Simulation summary

monoclinic ordered Mo0.5W0.5SSe0.75Te0.25 (Pm, #6), superlattice, 1/1 stacking
functional: r2SCAN+D3(BJ)
orientationally averaged effective hole mass (harmonic average): 0.846 m₀

tetragonal ordered Hf0.5Ti0.5O2 (P-4m2, #115)
functional: PBE
remark: doubtful
orientationally averaged effective hole mass (harmonic average): 1.155 m₀

tetragonal Al2AgCuSe4 (I-4, #82), superlattice, 1/1 stacking
functional: PBE
orientationally averaged effective hole mass (harmonic average): 0.392 m₀

tetragonal ordered Al0.5Ga0.5P (P-4m2, #115), superlattice, 1/1 stacking
functional: GLLB-SC
orientationally averaged effective hole mass (harmonic average): 0.314 m₀

tetragonal ordered Li3OBr0.5Cl0.5 (P4/mmm, #123), superlattice, 1/1 stacking
functional: LDA
remark: doubtful
orientationally averaged effective hole mass (harmonic average): 1.060 m₀

tetragonal ordered AlAs0.5P0.5 (P-4m2, #115)
functional: PBE+D3
orientationally averaged effective hole mass (harmonic average): 0.290 m₀

hexagonal WS2 (P63/mmc, #194)
functional: PBE
orientationally averaged effective hole mass (harmonic average): 0.630 m₀
expt.: WS2 (single-layer 2H, P63/mmc): hole mass = 0.45 m_e (monolayer, doped, 85 K, ARPES)

monoclinic ordered Sn0.5Ge0.5S0.25Se0.25Te0.5 (Pm, #6), superlattice, 2/2 stacking
functional: rev-vdW-DF2
remark: doubtful: the gap is so narrow that the bands may be inverted
orientationally averaged effective hole mass (harmonic average): 0.204 m₀

orthorhombic BiAgCs2 (Cmcm, #63)
functional: PBE
orientationally averaged effective hole mass (harmonic average): 1.512 m₀

rhombohedral Al2YLaO6 (R32, #155), superlattice, 1/1 stacking
functional: PBEsol
remark: doubtful
orientationally averaged effective hole mass (harmonic average): 0.982 m₀

orthorhombic SnZrSrBaO6 (Pmm2, #25), superlattice, 2/2 stacking
functional: PBE
orientationally averaged effective hole mass (harmonic average): 1.168 m₀

rhombohedral Zn3Mg3S4Se2 (R3, #146), superlattice, 1/1 stacking
functional: PBE
orientationally averaged effective hole mass (harmonic average): 0.400 m₀

Ga2Al2Se3S3 (P1), 1 + 1 superlattice
functional: WC
remark: doubtful
orientationally averaged effective hole mass (harmonic average): 0.766 m₀

NaAgCl2 (P4/nmm), 2 + 2 superlattice
functional: PBE
orientationally averaged effective hole mass (harmonic average): 0.749 m₀

monoclinic PtKCsC2 (P2/m, #10), superlattice, 1/1 stacking
functional: PBE
orientationally averaged effective hole mass (harmonic average): 0.426 m₀

orthorhombic ordered PbS0.5Se0.5 (Pmn21, #31)
functional: rVV10
remark: doubtful
orientationally averaged effective hole mass (harmonic average): 0.142 m₀

Sn2Ge2Se2TeS (Pm), 1 + 1 superlattice
functional: LDA
orientationally averaged effective hole mass (harmonic average): 0.511 m₀

CdHgSSe (P2221), 1 + 1 superlattice
functional: r2SCAN
remark: doubtful: the gap is so narrow that the bands may be inverted
orientationally averaged effective hole mass (harmonic average): 0.088 m₀

rhombohedral ordered Na0.5Li0.5Ta0.5Nb0.5O3 (R3, #146), superlattice, 2/2 stacking
functional: LDA
remark: doubtful
orientationally averaged effective hole mass (harmonic average): 2.411 m₀

Sc2TaNbO8 (Pmma), 2 + 2 superlattice
functional: PBE
orientationally averaged effective hole mass (harmonic average): 2.205 m₀

rhombohedral ordered LiTa0.5Nb0.5O3 (R3, #146), superlattice, 2/2 stacking
functional: r2SCAN
orientationally averaged effective hole mass (harmonic average): 2.052 m₀

ScInO3 (P3m1), 1 + 1 superlattice
functional: PBEsol
remark: doubtful
orientationally averaged effective hole mass (harmonic average): 1.238 m₀

MoWSSe3 (P3m1), 1 + 1 superlattice
functional: r2SCAN+rVV10
orientationally averaged effective hole mass (harmonic average): 0.769 m₀

trigonal ordered Sc0.5Al0.5BN2 (P3m1, #156), superlattice, 2/2 stacking
functional: PBE
orientationally averaged effective hole mass (harmonic average): 0.980 m₀

monoclinic Zn3Mg3SSe5 (Cm, #8), superlattice, 2/2 stacking
functional: PBE
orientationally averaged effective hole mass (harmonic average): 0.366 m₀

cubic TiSrO3
functional: PW91
remark: doubtful
orientationally averaged effective hole mass (harmonic average): 1.159 m₀

CsTlCl3 (Fm-3m)
functional: SCAN
orientationally averaged effective hole mass (harmonic average): 0.588 m₀

tetragonal AgNaO (P-42m, #111), superlattice, 2/2 stacking
functional: PBEsol
remark: doubtful
orientationally averaged effective hole mass (harmonic average): 0.912 m₀

trigonal ordered Cs0.5K0.5SnP (P3m1, #156), superlattice, 1/1 stacking
functional: LDA
orientationally averaged effective hole mass (harmonic average): 0.300 m₀

ZrSnSSe3 (P3m1), 2 + 2 superlattice
functional: PBE+D3(BJ)
remark: doubtful: the gap is so narrow that the bands may be inverted
orientationally averaged effective hole mass (harmonic average): 0.273 m₀

trigonal WSeS (P-3m1, #164), superlattice, 4/4 stacking
functional: GFN1-xTB (tight binding)
orientationally averaged effective hole mass (harmonic average): 1.016 m₀

YScIn2Al2N6 (P3m1), 2 + 2 superlattice
functional: PBEsol
remark: doubtful: the cell may not be fully relaxed
orientationally averaged effective hole mass (harmonic average): 0.980 m₀